DFT results

[DFT (PBEsol)] Ag2SiS3 in P2_1/c: incompressibility = 46 GPa
[r2SCAN meta-GGA] Hf6IrSb2 in P-62m: incompressibility = 138 GPa
[r2SCAN meta-GGA] YB2C2 in P4/mbm: incompressibility = 185 GPa; vs expt.: bulk modulus = 116 GPa (polycrystal)
[r2SCAN+rVV10] CdSnSe in Cmme: incompressibility = 44 GPa